Calculated properties

| Formula | Space group | System | Functional | Remark | Result | expt. |
|---|---|---|---|---|---|---|
| Sc2MnS4Cl2 | #139 | shear strain of +0.75% between the [110] and [001] directions | r²SCAN+rVV10 | doubtful: the average over energy may be far from the value at the Fermi level itself, and can even change the other way | near-EF spin polarization 98.45 % | - |
| In3GaSe2S2 | P3m1 | +4.5% biaxial strain in the (0001) plane | rev-vdW-DF2 | - | V/N 28.7 Å³/atom | - |
| VNbO4 | #65 | +2.4% strain applied along the [100] axis | DFT (PBEsol) | - | V/N 10.9 Å³/atom | - |
| LiAuSe2 | C2/c | - | DFT (PBE) | - | D(EF) 0.141 states/eV per atom | - |
| Al2B2N3As | #25 | P = 2 GPa | rVV10 | doubtful | harmonic mean of the directional hole effective masses 1.260 mₑ | - |
| ordered Si0.5Ge0.5 | #187 | biaxially strained by +1.6% in the (10-10) plane | DFT (PBE) | - | V/N 22.6 Å³/atom | - |
| Ti2Ru3RhAl2 | P4/mmm | -2% biaxial strain in the (001) plane | SCAN | - | near-Fermi-level density of states (DOS, window half-width ≈ 0.2 eV) 0.273 states/eV per atom | - |
| KMgYH6 | P3m1 | - | r2SCAN meta-GGA | - | electron effective mass 0.62 mₑ | - |
| BaSrHfPbO6 | #25 | - | vdW-DF2 | - | E_form -2.83 eV per atom | - |
| NiAgIn2 | #12 | - | DFT-LDA | - | near-Fermi-level density of states (DOS, window half-width ≈ 0.4 eV) 0.400 states/eV per atom | - |
| alpha′-NaV2O5 | - | - | r2SCAN meta-GGA | - | V/N 12.1 Å³/atom | volume = 12.12 Å³/atom (diffraction) |
| CsZr2P2 | #139 | - | PET-OMat-S (machine-learned potential) | without LO-TO splitting | highest-frequency Γ mode without LO–TO splitting 326 cm-1 | - |
| AuInSe2 | #156 | - | DFT (PBE) | - | lowest optical phonon frequency at Γ (imaginary shown as negative) 24.92 cm-1 | - |
| ε-FeSi | #198 | - | PET-OMat-S (machine-learned potential) | - | longitudinal wave velocity of the polycrystalline aggregate 7.964 km s⁻¹; transverse acoustic velocity vT in polycrystalline form 4.667 km s⁻¹; θD from elastic constants 692.9 K | Debye temperature = 690 K (from elastic constants, ultrasonic elastic constants) |
| SrCaTiSnO6 | P4mm | - | DFT (PBEsol) | without LO-TO splitting | highest-frequency Γ mode without LO–TO splitting 777 cm-1 | - |
| 2H-SiC | P63mc | +2% biaxial strain in the (11-20) plane, other dimensions held | MEAM (force field) | without LO-TO splitting | highest-frequency Γ mode without LO–TO splitting 1193 cm-1 | unstrained SiC (3-layer polytype, F-43m): highest zone-centre phonon = 795 cm⁻¹ (Raman) |
| GaBP2 | #115 | - | r2SCAN meta-GGA | - | harmonic mean of the directional hole effective masses 0.238 mₑ | - |
| FePt2Cu | #47 | +1% strain applied along the [010] axis | DFT (PBEsol) | - | V/N 13.5 Å³/atom | - |
| Ga2AlP3 | #156 | - | DFT (PBE) | - | theoretical E_gap 1.59 eV | - |
| Ga2SeS | P-6m2 | -2.4% biaxial strain in the (0001) plane | HSE06@PBE | - | theoretical direct band gap 2.677 eV | - |
| Pd3NiGe2Si2 | #6 | - | TPSS | - | E_form -0.44 eV per atom | - |
| γ-Cu5Zn8 | - | - | PET-OMat-S (machine-learned potential) | - | E_form -0.10 eV per atom | formation enthalpy = -158 kJ/mol (298 K) |
| Fe2PBr | R-3m | at 3 GPa | revTPSS | - | Fermi-surface average of vF 1.822 10⁵ m/s; largest atomic spin magnetic moment 0.998 μB | - |
| AgScF4 | #123 | P = 4 GPa | r²SCANh | - | theoretical direct band gap 3.973 eV | - |